compound & symmetry & system & method & remark & result & experiment \\
\hline
Co2WNb3Si4 & C2 & - & PBEsol & - & formation energy per atom -0.67 eV per atom & - \\
SrGeH6 & Fm-3m & - & HSE06 & - & crystallographic density Dx 2.113 g/cm³; average nearest-neighbor distance ⟨dNN⟩ 1.752 Å; a 8.055 Å; average H-site bond length (first coordination sphere) 1.664 Å & - \\
Na2FeC5N6H4O3 & Pnnm & biaxially strained by -3% in the (001) plane & r2SCAN & - & calculated energy band gap 2.64 eV & unstrained Na2FeC5N6H4O3 (Pnnm): optical gap 2.45 eV (single crystal, along a, 100 K, polarized absorption) \\
C2N2O6S2 & C2/c & under 4.5 GPa pressure & rVV10 & doubtful: the cell isn't fully relaxed & harmonic average of the effective mass of holes over crystal directions 5.183 m_0 & - \\